Simulation summary

We ran r²SCAN on Nb3V2Mn7 [No. 123] and found that its ΔEf is -0.06 eV per atom.
When Mn3Si [No. 221] is calculated with r²SCAN, the maximum on-site magnetic moment is 3.36 μ_B, the volume magnetization μ0M is 0.37 T, the absolute spin polarisation at the Fermi level is 4 % and the energy gain of the FM state over the most stable alternative spin configuration is -119 meV per magnetic atom. When Mn3Si (Fm-3m) is measured, the ordered moment is 0.19 μB (single crystal, for Mn, single-crystal neutron diffraction).
We ran diffusion Monte Carlo on cohesion (with LDA's fixed nodes) on LiAsF6 [No. 148] and found that its diffusion Monte Carlo cohesive energy is 3.88 eV per atom.
We ran r²SCAN on DyPtAu [No. 63] and found that its ΔEf is -1.09 eV per atom.